Relaxed structures from a DFT study of Fe on In's site in InN (P63mc)

They can include metastable forms and reference structures, such as a clean host or a free molecule. Learned potentials proposed many of the starting structures, and made any amorphous part.

A periodic cell (FeIn35N36, charge +3, net moment 4 μB), relaxed in DD-RSH-CAM with forces of up to 0.15 eV/Å left:
72
Lattice="10.6423 0 0 5.3212 9.2165 0 0 0 11.4437" pbc="T T T"
N 10.643 2.049 1.994
N 3.546 2.048 2.156
N 7.1 2.049 2.156
N 5.323 5.119 2.163
N 8.87 5.12 2.153
N 12.42 5.118 2.153
N 7.097 8.192 2.156
N 10.647 8.191 2.165
N 14.197 8.191 2.158
In 1.754 1.029 2.807
In 5.323 1.021 2.847
In 8.887 1.03 2.812
In 3.548 4.094 2.85
In 7.098 4.096 2.849
In 10.641 4.072 2.8
In 5.326 7.168 2.849
In 8.87 7.167 2.842
In 12.419 7.166 2.844
N 1.774 1.03 4.987
N 5.327 1.029 5.023
N 8.88 1.029 4.99
N 3.551 4.095 5.024
N 7.104 4.095 5.024
N 10.649 4.091 4.981
N 5.327 7.172 5.026
N 8.872 7.169 5.021
N 12.425 7.168 5.022
In 3.55 2.046 5.712
In 7.114 2.046 5.714
In 10.653 2.052 5.694
In 5.332 5.126 5.715
In 8.889 5.121 5.712
In 12.419 5.122 5.712
In 7.106 8.209 5.713
In 10.655 8.199 5.717
In 14.201 8.208 5.715
N 3.54 2.039 7.892
N 7.11 2.041 7.892
N 10.646 2.049 7.855
N 5.325 5.117 7.881
N 8.884 5.113 7.886
N 12.407 5.113 7.888
N 7.099 8.206 7.889
N 10.646 8.191 7.883
N 14.193 8.204 7.891
In 1.754 1.034 8.591
In 5.324 1.02 8.567
In 8.893 1.033 8.582
In 3.546 4.094 8.567
In 7.099 4.095 8.568
In 10.644 4.072 8.594
In 5.323 7.164 8.568
In 8.87 7.163 8.571
In 12.417 7.163 8.57
N 5.33 1.03 10.747
N 3.549 4.098 10.74
N 7.106 4.104 10.739
N 5.332 7.168 10.739
N 8.871 7.171 10.745
N 12.429 7.172 10.747
N 1.657 1.089 10.786
N 8.988 1.086 10.786
N 10.646 3.957 10.787
In 3.537 2.064 11.438
In 7.125 2.073 11.438
Fe 10.648 2.051 11.436
In 5.332 5.122 11.436
In 8.893 5.108 11.428
In 12.411 5.101 11.43
In 7.092 8.208 11.434
In 10.649 8.193 11.439
In 14.221 8.201 11.437

A periodic cell (FeIn35N36, charge +1, net moment 4 μB), relaxed in DD-RSH-CAM:
72
Lattice="10.6423 0 0 5.3212 9.2165 0 0 0 11.4437" pbc="T T T"
N 10.641 2.046 2.006
N 3.548 2.049 2.151
N 7.095 2.049 2.151
N 5.323 5.118 2.159
N 8.869 5.118 2.152
N 12.419 5.116 2.152
N 7.096 8.19 2.152
N 10.646 8.191 2.162
N 14.193 8.188 2.151
In 1.754 1.029 2.811
In 8.883 1.028 2.81
In 10.64 4.072 2.812
In 5.321 1.021 2.852
In 3.547 4.094 2.856
In 7.097 4.093 2.856
In 5.322 7.167 2.855
In 8.868 7.165 2.85
In 12.418 7.164 2.852
N 1.774 1.03 4.987
N 5.329 1.029 5.023
N 8.881 1.029 4.985
N 3.553 4.098 5.025
N 7.106 4.098 5.025
N 10.65 4.092 4.988
N 5.33 7.174 5.024
N 8.875 7.17 5.023
N 12.426 7.17 5.023
In 3.547 2.047 5.706
In 7.113 2.047 5.707
In 10.649 2.052 5.697
In 5.33 5.125 5.707
In 8.886 5.119 5.71
In 12.416 5.119 5.708
In 7.103 8.205 5.708
In 10.65 8.195 5.709
In 14.199 8.205 5.706
N 3.539 2.038 7.889
N 7.108 2.037 7.89
N 10.645 2.045 7.86
N 5.324 5.117 7.88
N 8.884 5.111 7.893
N 12.408 5.112 7.89
N 7.098 8.204 7.89
N 10.645 8.19 7.883
N 14.192 8.202 7.889
In 1.757 1.033 8.599
In 5.324 1.02 8.567
In 8.891 1.031 8.595
In 3.549 4.093 8.562
In 7.099 4.092 8.563
In 10.647 4.071 8.602
In 5.323 7.168 8.563
In 8.871 7.167 8.568
In 12.419 7.167 8.568
N 5.328 1.033 10.746
N 3.558 4.101 10.736
N 7.105 4.097 10.737
N 5.328 7.172 10.738
N 8.874 7.171 10.746
N 12.43 7.168 10.747
N 1.666 1.097 10.791
N 8.99 1.091 10.792
N 10.653 3.966 10.792
In 3.534 2.061 11.432
In 7.132 2.057 11.432
Fe 10.648 2.052 11.439
In 5.338 5.129 11.435
In 8.893 5.105 11.43
In 12.417 5.102 11.431
In 7.093 8.218 11.429
In 10.655 8.197 11.438
In 14.215 8.219 11.431

A periodic cell (FeIn35N36, net moment 5 μB), relaxed in DD-RSH-CAM with forces of up to 0.14 eV/Å left:
72
Lattice="10.6423 0 0 5.3212 9.2165 0 0 0 11.4437" pbc="T T T"
N 10.644 2.046 2.001
N 3.551 2.047 2.154
N 7.096 2.047 2.154
N 5.324 5.118 2.164
N 8.87 5.118 2.153
N 12.42 5.117 2.153
N 7.097 8.189 2.153
N 10.645 8.19 2.162
N 14.192 8.188 2.154
In 1.759 1.032 2.804
In 5.323 1.024 2.847
In 8.887 1.031 2.806
In 10.645 4.075 2.805
In 8.869 7.165 2.847
In 12.419 7.164 2.847
In 3.548 4.093 2.851
In 7.099 4.093 2.851
In 5.324 7.169 2.851
N 1.775 1.031 4.985
N 5.33 1.031 5.023
N 8.884 1.031 4.986
N 3.554 4.098 5.025
N 7.107 4.098 5.025
N 10.651 4.09 4.985
N 5.331 7.176 5.024
N 8.874 7.17 5.023
N 12.428 7.17 5.022
In 3.546 2.046 5.707
In 7.113 2.047 5.709
In 10.651 2.052 5.7
In 5.33 5.124 5.706
In 8.888 5.118 5.71
In 12.415 5.118 5.708
In 7.104 8.208 5.71
In 10.651 8.196 5.706
In 14.199 8.207 5.709
N 3.538 2.038 7.888
N 7.108 2.038 7.89
N 10.644 2.044 7.86
N 5.324 5.118 7.877
N 8.884 5.111 7.891
N 12.406 5.112 7.888
N 7.098 8.205 7.891
N 10.644 8.19 7.878
N 14.191 8.203 7.89
In 1.755 1.036 8.606
In 5.322 1.021 8.57
In 8.89 1.033 8.606
In 3.549 4.094 8.566
In 7.098 4.094 8.567
In 10.646 4.068 8.607
In 5.323 7.167 8.567
In 8.872 7.167 8.571
In 12.416 7.166 8.57
N 5.328 1.033 10.746
N 3.559 4.102 10.736
N 7.103 4.101 10.737
N 5.331 7.171 10.737
N 8.873 7.17 10.746
N 12.429 7.168 10.746
N 1.663 1.101 10.798
N 8.989 1.092 10.797
N 10.655 3.959 10.797
Fe 10.648 2.049 11.442
In 3.529 2.058 11.427
In 7.128 2.056 11.428
In 5.331 5.125 11.434
In 8.889 5.101 11.427
In 12.415 5.098 11.427
In 7.089 8.217 11.428
In 10.651 8.196 11.435
In 14.213 8.215 11.429

A periodic cell (FeIn35N36, charge -3), relaxed in DD-RSH-CAM:
72
Lattice="10.6423 0 0 5.3212 9.2165 0 0 0 11.4437" pbc="T T T"
In 3.527 2.057 0.001
N 10.652 2.021 2.067
N 3.562 2.05 2.176
N 7.094 2.048 2.173
N 5.331 5.122 2.172
N 8.877 5.114 2.164
N 12.426 5.115 2.166
N 7.106 8.182 2.167
N 10.648 8.191 2.169
N 14.191 8.179 2.166
In 1.758 1.031 2.814
In 8.898 1.028 2.811
In 10.651 4.042 2.8
In 5.326 1.021 2.863
In 3.555 4.094 2.857
In 7.103 4.092 2.856
In 5.327 7.171 2.856
In 8.874 7.159 2.853
In 12.419 7.159 2.854
N 1.778 1.027 5.005
N 5.327 1.025 5.039
N 8.878 1.026 5.002
N 3.557 4.098 5.032
N 7.104 4.097 5.032
N 10.65 4.085 4.995
N 5.33 7.174 5.032
N 8.874 7.166 5.031
N 12.421 7.166 5.029
In 3.545 2.045 5.72
In 7.113 2.043 5.717
In 10.65 2.044 5.718
In 5.332 5.125 5.718
In 8.89 5.114 5.715
In 12.415 5.113 5.711
In 7.105 8.207 5.722
In 10.65 8.191 5.722
In 14.195 8.203 5.715
N 3.544 2.047 7.894
N 7.103 2.046 7.891
N 10.641 2.046 7.88
N 5.33 5.127 7.888
N 8.88 5.121 7.89
N 12.421 5.119 7.883
N 7.101 8.211 7.899
N 10.646 8.194 7.894
N 14.193 8.203 7.889
In 1.76 1.042 8.641
In 5.322 1.027 8.588
In 8.878 1.03 8.63
In 3.553 4.098 8.58
In 7.102 4.095 8.58
In 10.651 4.083 8.612
In 5.325 7.176 8.581
In 8.868 7.169 8.59
In 12.422 7.166 8.584
N 3.566 4.109 10.749
N 7.1 4.101 10.75
N 5.327 7.181 10.749
N 5.317 1.032 10.759
N 8.891 1.048 10.788
N 1.729 1.085 10.802
N 10.659 4.04 10.763
N 8.863 7.169 10.76
N 12.421 7.163 10.754
In 7.115 2.047 11.44
Fe 10.623 2.048 11.421
In 5.335 5.135 11.441
In 8.903 5.098 11.43
In 12.406 5.096 11.433
In 7.092 8.241 11.437
In 10.647 8.194 11.436
In 14.198 8.222 11.435

A periodic cell (FeIn35N36, charge -3, net moment 4 μB), relaxed in DD-RSH-CAM with forces of up to 0.15 eV/Å left:
72
Lattice="10.6423 0 0 5.3212 9.2165 0 0 0 11.4437" pbc="T T T"
N 10.63 2.038 2.103
N 3.546 2.048 2.16
N 7.092 2.049 2.163
N 5.326 5.122 2.161
N 8.871 5.118 2.153
N 12.42 5.116 2.156
N 7.098 8.193 2.15
N 10.646 8.194 2.155
N 14.19 8.185 2.158
In 1.738 1.038 2.813
In 5.319 1.025 2.845
In 8.889 1.03 2.823
In 3.549 4.094 2.846
In 7.1 4.094 2.847
In 10.642 4.055 2.811
In 5.325 7.173 2.846
In 8.868 7.165 2.835
In 12.418 7.162 2.842
N 1.778 1.029 5.002
N 5.326 1.027 5.021
N 8.87 1.026 5.007
N 3.553 4.099 5.02
N 7.102 4.097 5.022
N 10.647 4.094 5
N 5.326 7.171 5.021
N 8.872 7.169 5.012
N 12.421 7.17 5.019
In 3.547 2.047 5.709
In 7.107 2.046 5.715
In 10.647 2.048 5.705
In 5.329 5.123 5.71
In 8.885 5.119 5.709
In 12.415 5.118 5.706
In 7.103 8.205 5.706
In 10.647 8.194 5.708
In 14.196 8.203 5.712
N 3.552 2.049 7.879
N 7.108 2.045 7.888
N 10.648 2.048 7.867
N 5.329 5.123 7.88
N 8.881 5.118 7.88
N 12.421 5.119 7.876
N 7.102 8.198 7.877
N 10.65 8.193 7.878
N 14.195 8.2 7.884
In 1.77 1.031 8.607
In 5.325 1.024 8.576
In 8.888 1.029 8.623
In 3.552 4.096 8.572
In 7.104 4.095 8.573
In 10.652 4.083 8.609
In 5.327 7.172 8.571
In 8.873 7.167 8.574
In 12.423 7.165 8.575
N 5.327 1.029 10.746
N 3.561 4.103 10.742
N 7.108 4.1 10.743
N 5.332 7.173 10.741
N 8.869 7.167 10.742
N 12.427 7.168 10.744
N 8.901 1.042 10.781
N 1.75 1.064 10.755
N 10.664 4.049 10.757
In 3.53 2.044 11.424
In 7.124 2.042 11.429
Fe 10.639 2.044 11.427
In 5.336 5.127 11.43
In 8.913 5.101 11.419
In 12.403 5.105 11.42
In 7.1 8.235 11.416
In 10.648 8.191 11.422
In 14.201 8.217 11.425

A periodic cell (FeIn35N36, charge +2, net moment 1 μB), relaxed in DD-RSH-CAM:
72
Lattice="10.6423 0 0 5.3212 9.2165 0 0 0 11.4437" pbc="T T T"
In 3.568 2.099 0.015
In 7.097 2.091 0.01
In 12.464 5.109 0.009
In 10.648 8.194 0.007
In 14.225 8.171 0.008
N 10.641 2.033 1.99
N 8.863 5.119 2.149
N 3.555 2.05 2.161
N 7.083 2.051 2.159
N 5.324 5.118 2.161
N 12.428 5.116 2.156
N 7.098 8.178 2.151
N 10.646 8.188 2.168
N 14.192 8.175 2.158
In 1.802 1 2.805
In 8.837 1.001 2.808
In 10.641 4.122 2.804
In 5.321 1.015 2.868
In 3.559 4.098 2.867
In 7.09 4.098 2.864
In 5.325 7.158 2.862
In 8.875 7.165 2.859
In 12.413 7.163 2.864
N 1.77 1.029 4.972
N 5.327 1.028 5.035
N 8.88 1.028 4.973
N 3.553 4.097 5.031
N 7.106 4.096 5.031
N 10.648 4.088 4.972
N 5.329 7.174 5.029
N 8.874 7.169 5.029
N 12.426 7.169 5.033
In 3.546 2.049 5.701
In 7.108 2.048 5.708
In 10.645 2.047 5.67
In 5.329 5.122 5.71
In 8.88 5.118 5.703
In 12.417 5.116 5.701
In 7.101 8.2 5.701
In 10.649 8.194 5.715
In 14.197 8.2 5.706
N 10.636 2.041 7.838
N 3.533 2.037 7.891
N 7.105 2.037 7.898
N 5.322 5.116 7.878
N 8.88 5.112 7.893
N 12.405 5.109 7.891
N 7.096 8.203 7.891
N 10.642 8.189 7.888
N 14.189 8.202 7.894
In 1.746 1.036 8.535
In 10.642 4.062 8.533
In 5.319 1.019 8.558
In 8.89 1.032 8.553
In 3.551 4.095 8.557
In 7.093 4.095 8.559
In 5.322 7.163 8.557
In 8.871 7.167 8.563
In 12.414 7.165 8.557
N 5.326 1.029 10.744
N 3.569 4.107 10.728
N 7.103 4.104 10.73
N 5.332 7.17 10.729
N 8.878 7.171 10.742
N 12.424 7.168 10.742
N 1.686 1.104 10.781
N 8.972 1.086 10.803
N 10.667 3.979 10.766
Fe 10.643 2.05 11.416
In 5.337 5.129 11.438
In 8.858 5.113 11.439
In 7.083 8.177 11.442

A periodic cell (FeIn35N36, charge +2, net moment 3 μB), relaxed in DD-RSH-CAM:
72
Lattice="10.6423 0 0 5.3212 9.2165 0 0 0 11.4437" pbc="T T T"
N 10.643 2.05 1.995
N 7.096 2.048 2.15
N 7.096 8.19 2.149
N 14.194 8.19 2.15
N 3.549 2.047 2.151
N 5.323 5.118 2.156
N 8.869 5.12 2.15
N 12.42 5.119 2.151
N 10.645 8.19 2.16
In 1.76 1.027 2.808
In 5.323 1.018 2.849
In 8.883 1.028 2.809
In 3.548 4.094 2.85
In 7.096 4.095 2.85
In 10.641 4.077 2.808
In 5.323 7.165 2.849
In 8.869 7.166 2.849
In 12.417 7.166 2.849
N 1.771 1.031 4.984
N 5.328 1.03 5.022
N 8.884 1.032 4.985
N 3.55 4.096 5.021
N 7.106 4.097 5.021
N 10.649 4.09 4.984
N 5.329 7.175 5.021
N 8.873 7.169 5.023
N 12.426 7.169 5.022
In 3.544 2.045 5.706
In 7.111 2.047 5.704
In 10.651 2.051 5.697
In 5.328 5.121 5.702
In 8.885 5.117 5.707
In 12.413 5.116 5.706
In 7.102 8.204 5.706
In 10.649 8.194 5.707
In 14.198 8.203 5.704
N 3.536 2.035 7.89
N 7.109 2.036 7.888
N 10.643 2.044 7.861
N 5.323 5.117 7.875
N 8.883 5.11 7.89
N 12.404 5.111 7.89
N 7.097 8.203 7.888
N 10.644 8.189 7.882
N 14.191 8.203 7.887
In 1.755 1.03 8.598
In 5.325 1.02 8.566
In 8.891 1.03 8.594
In 3.548 4.092 8.559
In 7.098 4.092 8.561
In 10.643 4.068 8.598
In 5.323 7.167 8.561
In 8.87 7.165 8.567
In 12.418 7.166 8.566
N 5.328 1.031 10.745
N 3.554 4.097 10.732
N 7.102 4.098 10.733
N 5.328 7.167 10.734
N 8.872 7.167 10.746
N 12.429 7.166 10.745
N 1.657 1.099 10.796
N 8.999 1.095 10.795
N 10.651 3.953 10.799
Fe 10.651 2.049 11.44
In 3.533 2.059 11.431
In 7.13 2.059 11.429
In 5.332 5.122 11.431
In 8.889 5.099 11.427
In 12.417 5.098 11.43
In 7.087 8.214 11.425
In 10.652 8.195 11.436
In 14.216 8.212 11.427
